First-principles data

SevenNet-l3i5 (machine-learned potential) predicts that Gd6TeO12 [R-3] has a heat of formation of -3.1 eV atom⁻¹. r2SCAN+rVV10 gives TiAg [Pmma] a mean atomic volume of 17 Å^3/atom. Experiment gives TiAg (P4/mmm) a volume of 17.17 Å³/atom (diffraction). DFT (r2SCAN) gives ScTe [P63/mmc] (ε_biax = +1.6% in the (0001) plane, all other strains zero) (remark: without LO-TO splitting) a highest optical phonon frequency at Γ of 205 1/cm. DFT (r2SCAN) gives RuPd2NiGe2 [P-4m2] (+1% uniaxial deformation along [001]) a lowest ω_opt(Γ) (< 0 if imaginary) of 74.06 1/cm. TPSSh predicts that CdBi2HfO6 [R3] has a calculated band gap Eg of 3.8 eV. rVV10 predicts that beta-AuSe [C2/m] has a mean atomic volume of 24 Å^3/atom. Measurements on it find a volume of 23.02 Å³/atom (diffraction). HSEsol gives MgCdSTe [P3m1] (+0.5% uniaxial deformation along [0001]) a calculated band gap Eg of 1.4 eV. DFT (r2SCAN) gives Mg2HfZr7Zn2 [I4mm] (+1% uniaxial deformation along [001]) a lowest ω_opt(Γ) (< 0 if imaginary) of 75.79 1/cm. DFT (PBEsol) predicts that LaAu2ZnGa [I-4m2] has a mean atomic volume of 20 Å^3/atom. DFT (r2SCAN) gives MoNi2 [Cmcm] a D_calc of 9.819 g cm⁻³, an average distance from each atom to its closest neighbor of 2.513 Å, a cell length a of 2.572 Å, a lattice constant b of 13.50 Å, a unit cell dimension c of 4.157 Å and an average distance from the Ni site to its 12 nearest neighbors of 2.572 Å. DFT-LDA predicts that MgTe [P42/mnm] has a mean atomic volume of 34 Å^3/atom. Experiment gives MgTe (P63mc) a volume of 32.42 Å³/atom (diffraction). DFT (r2SCAN) gives NbO [Pm-3m] (at p = 5 GPa) a cell length a of 4.191 Å, a D_calc of 7.368 g cm⁻³, an average distance from each atom to its closest neighbor of 2.096 Å, a shortest O–neighbor distance in the first coordination shell of 2.096 Å, a distance from O to its farthest first-shell neighbor of 2.096 Å and a volume strain εV of -1.829 %. In the lab, NbO (Pm-3m) at ambient pressure shows a = 4.21 Å (diffraction) and a density of 7.3 g/cm³ (X-ray). DFT (PBEsol) predicts that MgZn2Se3 [P3m1] has a mean atomic volume of 24 Å^3/atom. hybrid DFT (HSE06) gives MnFe2Al3 [P4/mmm] (at p = 12 GPa) (remark: doubtful: the run may have ended in a false, metastable or unconverged electronic or spin state) a highest spin moment of any atom of 3.563 Bohr magnetons. PET-OMat-S (machine-learned potential) predicts that RbMoSeO6 [P312] (+3% uniaxial deformation along [11-20]) has a mean atomic volume of 17 Å^3/atom. G0W0+BSE predicts that SO3 [P21/c] has an Eb^exc of the direct-exciton ground state of 2.316 eV, a spectral position of the lowest-energy bright exciton of 7.901 eV and an index of refraction n at a wavelength of 589 nm accounting for electron-hole attraction of 1.599. DFT (PBEsol) predicts that HfTiBS [P-3m1] has a lowest ω_opt(Γ) (< 0 if imaginary) of 113.9 1/cm, a phonon resistivity ρph perpendicular to c at T = 300 K of 21.86 μΩ cm, a 300 K lattice-scattering resistivity along c of 85.33 μΩ cm, an electron-phonon coupling strength λ of 0.404 and an electron mean free path λ (300 K) of 4.849 nm. DFT-LDA predicts that Cu3Al5 [Cmm2] (remark: doubtful) has an electronic density of states near the Fermi level (within about 0.2 eV) of 0.317 states/eV per atom. HISS+SOC predicts that IrSnTe [P21/c] (-3% equibiaxial strain in (001)) has a mean atomic volume of 21 Å^3/atom. DFT-LDA gives 2H-SiC [P63mc] (sheared by +1.5% between the [1-100] and [0001] axes) a calculated minimum direct energy gap of 3.906 eV. Measurements on unstrained SiC (cubic, F-43m) find a smallest direct gap of 6.0 eV (300 K). DFT-LDA gives Be4S3O [P-43m] a mean atomic volume of 12 Å^3/atom. DFT (r2SCAN) predicts that Sc2InAlN4 [R-3m] (-1.5% equibiaxial strain in (0001)) has a mean atomic volume of 11 Å^3/atom. DFT (PBEsol) gives Si4C3Ge [P-43m] a mean atomic volume of 13 Å^3/atom. hybrid DFT (HSE06) predicts that Rb2PtSe2 [Immm] (+1.2% equibiaxial strain in (100)) has a lowest ω_opt(Γ) (< 0 if imaginary) of 47.65 1/cm.